Calculated properties

According to PET-OMAD-S (machine-learned potential), As1 In2 S6 Sb1 [Pmn21, orthorhombic] (remark: without LO-TO splitting) has a highest zone-center phonon of 365 cm-1.

According to PET-OMat-S (machine-learned potential), VGeO4 [I-4] (-1% uniaxial strain along [001]) has a volume of 19.1 Å³/atom.

According to DFT (r2SCAN), Mg6TiO8 [Fm-3m] (+1.5% uniaxial strain along [001], other dimensions held) has a lowest optical phonon at the zone centre (negative if imaginary) of 185.8 cm⁻¹.

According to DFT-PBEsol, Ag1 Mg1 Pt1 Zr1 [F-43m, cubic] has a formation energy of -0.58 eV/atom.

According to WC, Ge1 Mg1 N2 [I-42d, tetragonal] has a hole mass (harmonic mean over directions) of 0.506 m_e.

According to HISS, Cu3 Ir4 Sn2 [P-3m1, trigonal] has a density of states within about 0.2 eV of the Fermi level of 0.380 states/eV per atom.

At the DFT-PBEsol level, Sr2Ag2Al [Immm] shows a resistivity at 300 K of 26.8 μΩ cm.

According to SevenNet-0 (machine-learned potential), Cd2 Mg1 Te4 Zn1 [R3m, rhombohedral] (remark: without LO-TO splitting) has a highest zone-center phonon of 251 cm-1.

According to DFT-PBEsol, B3NP2 [Imm2] has a theoretical smallest direct gap of 0.900 eV.

According to MS-PBEl, Au1 Ge1 Sc1 [P63mc, hexagonal] (ε_[11-20] = +0.5%, uniaxial) has a volume of 18.7 Å³/atom. Measurements on unstrained Au1 Ge1 Sc1 (P63mc) find a volume of 18.34 Å³/atom (diffraction).

According to Stillinger-Weber (force field), Hg2Zn3S2Te3 [Imm2] (-1% uniaxial strain along [100]) has an energy relative to the unstrained cell of 0.512 meV/atom and a uniaxial stress, positive in tension of -0.620 GPa.

According to evGW0@r2SCAN, Al4 C2 S1 Se1 [I-4, tetragonal] has a theoretical smallest direct gap of 2.574 eV.

According to rVV10, S1 Se3 Zr2 [C2/m, monoclinic] has a mean distance from the Zr site to its 6 nearest neighbours of 2.690 Å.

At the DFT (LDA) level, Cl1 O2 Sb1 Sr1 [Cmcm, orthorhombic] shows a mean electronic relative permittivity of 4.152 and a long-wavelength refractive index (mean over directions) of 2.038.

At the PET-OMat-S (machine-learned potential) level, CoNiVSi3 [I212121] shows a shear modulus (Hill average) of 73.31 GPa, a Young's modulus (Hill average) of 190.4 GPa, a highest zone-centre vibration of the computed cell of 396.5 cm⁻¹, an energy of mixing from Co2VSi3 and Ni2VSi3 in the P-4m2 structure of -24.59 meV/atom, a Poisson's ratio (Hill average) of 0.298 and a longitudinal speed of sound in a polycrystal of 6.951 km/s.

According to mTASK, MgZnSe2 [I-42d] has a hole mass (harmonic mean over directions) of 0.526 m_e.

According to HSE12s, Al4 In1 Y1 [P-3m1, trigonal] has a theoretical band gap of 0.00 eV.

According to PET-OMAD-S (machine-learned potential), ullmannite-type IrBiTe has a volume of 23.2 Å³/atom.

At the PET-OMat-S (machine-learned potential) level, As2 Ga3 In1 Sb2 [R3m, rhombohedral] shows a lowest optical phonon at the zone centre (negative if imaginary) of 33.81 cm⁻¹.

At the LDA+SOC level, Al3 As1 P2 [P3m1, trigonal] (under biaxial strain of +0.75% in the (0001) plane) shows a theoretical band gap of 1.22 eV.

According to PET-MAD-S 1.6 (machine-learned potential), Cd1 Hg3 Te4 [R3m, rhombohedral] (0.5 GPa) (remark: without LO-TO splitting) has a highest zone-center phonon of 149 cm-1.

At the DFT-PBEsol level, Sr2ZnPAs [P21/m] shows a volume of 26.9 Å³/atom.

At the DFT-PBEsol level, Cs1 H4 K3 [I4/mmm, tetragonal] (1.5 GPa) shows a volume of 22.4 Å³/atom.

At the PBEsol+U level, Mg2GeSiP4 [I-4] shows a volume of 21.3 Å³/atom.